Formula	Space group	System	Method	Remark	Result	expt.
CsCuH2O2	C2	-	DFT (PBEsol)	-	electron effective mass 0.68 m_0	-
As	Pm-3m	-	DFT-LDA	doubtful	density of states N(E) averaged over approximately E_F ± 0.2 eV 0.433 states/eV per atom	-
Ge1 Hf2 Si2 Zr1	Cmmm	under 15 GPa pressure	DFT (PBE)	-	unit cell dimension a 3.834 Å; b-axis lattice constant 4.524 Å; c-axis length 11.34 Å; ρ 9.744 g cm⁻³; mean NN distance 2.674 Å; average nearest-neighbor distance at the 12-coordinate Hf site 2.870 Å	-
titanium orthosilicate	I-4	-	GW (G0W0 from LDA)	-	calculated energy band gap 7.25 eV	-
Ga1 Ni12 Sn11 Zr2	P-6m2	-	DFT (PBE)	-	unit cell dimension a 5.360 Å; c-axis length 17.08 Å	-
Li9 Pb4	P6_3/mmc	-	MACE-MPA-0 (machine-learned potential)	-	ΔE_f -0.28 eV per atom	-
tetragonal SRO327	-	-	r2SCAN meta-GGA	doubtful: two programs disagree under PBEsol	max. atomic spin moment m_s 1.429 μ_B	-
tetragonal SrHfO3	I4/mcm	-2.4% biaxial strain in the (001) plane, other dimensions held	DFT (PBE)	-	mean NN distance 2.162 Å; shortest bond length from O to its first coordination sphere 2.051 Å; largest O–ligand distance in the first coordination shell 2.081 Å	-
WTe2	-	sheet, +1% biaxial strain in its plane	PET-OMAD-S (machine-learned potential)	-	E_strain 2.109 meV/atom; mean normal membrane stress (tension positive) 0.918 N/m	-
Al1 In5 N6	P-4m2	(001) in-plane biaxial strain of +0.75%	mBJ	-	calculated direct gap E_g,dir 0.956 eV	-
Sc4InN5	R-3m	-	PET-MAD-S 1.6 (machine-learned potential)	-	softest optical mode frequency at q = 0 (negative if unstable) 106.4 cm^-1	-
hexagonal close-packed rhenium	-	under 10 GPa pressure	PET-OMAD-S (machine-learned potential)	-	atomic volume 14.1 Å3/atom	Re (P63/mmc) at ambient pressure: volume 14.71 Å³/atom (diffraction)
manganous chloride	-	nanosheet, with the lattice vectors of MgCl2	HSE06 hybrid DFT	-	max. atomic spin moment m_s 4.503 μ_B	-
ordered InGa0.5Al0.5O3	P-6m2	+2% uniaxial deformation along [0001]	MACE-MPA-0 (machine-learned potential)	-	E_strain 2.956 meV/atom; uniaxial stress (tension positive) 4.054 GPa	-
Mg3 Mn1 O4	C2/m	+1.5% uniaxial deformation along [001]	PET-OMat-S (machine-learned potential)	-	E_strain 1.743 meV/atom; uniaxial stress (tension positive) 3.618 GPa	-
In2GaAlAs4	Pmm2	-	r²SCAN+D3(BJ)	-	S-wave velocity of the polycrystalline material 2.663 km/s; θ_D^el 301.2 K	-
cubic perovskite caesium magnesium fluoride	-	(001) in-plane biaxial strain of +0.8%	DFT (PBEsol)	-	static k value 7.5	-
lonsdaleite germanium	-	-	GFN1-xTB (tight binding)	-	atomic volume 24.3 Å3/atom	Ge (Fd-3m): volume 22.64 Å³/atom (298 K, diffraction)
Bi2CoNiO6	C2/c	-	r2SCAN meta-GGA	-	max. atomic spin moment m_s 1.590 μ_B	-
Cu1 H2 Na1 S2	Pccm	(010) in-plane biaxial strain of +0.5%	PET-OMat-S+D3(BJ) (machine-learned potential)	doubtful: it relaxed to a cell whose proportions differ from the given one's by over 8%	atomic volume 15.3 Å3/atom	-
Al2 Ni1	Immm	(001) in-plane biaxial strain of -1.6%	DFT (PBE)	-	largest Ni–ligand distance in the first coordination shell 2.804 Å; strain along the (001) plane normal 2.090 %	-
Mo1 Tl6	Fm-3m	-	DFT (PBE)	-	calculated energy band gap 0.00 eV	-
InGaS2	P63mc	-	PET-MAD-S 1.6+D3(BJ) (machine-learned potential)	-	atomic volume 23.8 Å3/atom	-
Al3 B3 N4 P2	P3m1	-	rev-vdW-DF2	-	density of states N(E) averaged over approximately E_F ± 0.4 eV 0.144 states/eV per atom	-
ordered AlSe0.5S0.5	P6_3mc	-	PBEsol+D3	-	softest optical mode frequency at q = 0 (negative if unstable) 28.72 cm^-1	-
Ca1 La1 O6 Ti2	Fm-3m	-	MACE-MPA-0 (machine-learned potential)	-	softest optical mode frequency at q = 0 (negative if unstable) -189.9 cm^-1	-
Cr1 Mn1 Se1 Te1	P3m1	with the lattice vectors of CrFeSeTe	DFT (PBEsol)	-	magnetic moment 1.58 μB per atom	-
Cs2 I6 K1 Sb1	Fm-3m	-	r2SCAN meta-GGA	-	electron effective mass 0.42 m_0	-
Cr1 Ga6 La1 Lu1	F-43m	-	DFT-LDA	-	density of states N(E) averaged over approximately E_F ± 0.2 eV 0.462 states/eV per atom; DOS spin polarization near E_F 34.94 %; max. atomic spin moment m_s 2.386 μ_B	-
Ge2 Sc2 Se2 Te3	Cm	-	DFT (PBEsol)	-	ΔE_f -0.78 eV per atom	-
ordered NbS0.25Se1.75	P3m1	-	PBE+D3(BJ)	-	ρ 6.324 g cm⁻³; mean NN distance 2.573 Å; unit cell dimension a 3.407 Å; c-axis length 24.98 Å; average nearest-neighbor distance at the 6-coordinate Nb site 2.579 Å	-
MnCoF2Cl2	Cmmm	-	DFT (PBE)	-	ρ 3.749 g cm⁻³; mean NN distance 2.233 Å; unit cell dimension a 6.867 Å; b-axis lattice constant 8.354 Å; c-axis length 3.439 Å; average nearest-neighbor distance at the 2-coordinate Mn site 2.147 Å	-